Formula  Space group  Case  Method  Result
NiAu31Tl15PbSb4P28  #6  -  r2SCAN  density 9.98 g/cm³; energy above competing phases 23 meV/atom; cohesive energy 3.29 eV/atom; states at Fermi level 0.25 per eV per atom
Ca3SbO  #221  -  r2SCAN  bulk modulus 62 GPa
MoTe6O6F30  #2  -  r2SCAN+rVV10  shear modulus 13 GPa; Young's modulus 31 GPa
BeGaAlO4  Pnma  -  DD-RSH-CAM with spin-orbit coupling  calculated band gap 8.3 eV
ZnSBr2  #5  -  a hybrid's calculation of manganese's light (HSE06 ΔSCF on r2SCAN+U's structure, scaled to measurement)  energy of Mn²⁺'s emission 2.33 eV
MgNi4P2  #136  (211) facet  RPBE  adsorption energy of H by RPBE -0.44 eV; adsorption energy of CH3 by RPBE 0.42 eV; adsorption energy of H less that of CH3 by RPBE -0.86 eV
Be6BCl3F12  #166  -  HSE06  calculated band gap 6.2 eV
Ta3AsS6  #193  (0001) facet  PBEsol  surface energy 0.4 J/m²
YBiAsCl3  #147  -  r2SCAN  electronic permittivity by r2SCAN 5.67
BaHf6N8  #10  -  r2SCAN+rVV10  density 10.42 g/cm³; energy above competing phases 24 meV/atom; cohesive energy 7.24 eV/atom; states at Fermi level 0.17 per eV per atom
GaAlTe2  #8  (20-1) facet  r2SCAN+rVV10  surface energy 0.1 J/m²
NaLi2SF  #194  -  r2SCAN+rVV10  density 1.94 g/cm³; energy above competing phases 44 meV/atom; cohesive energy 3.75 eV/atom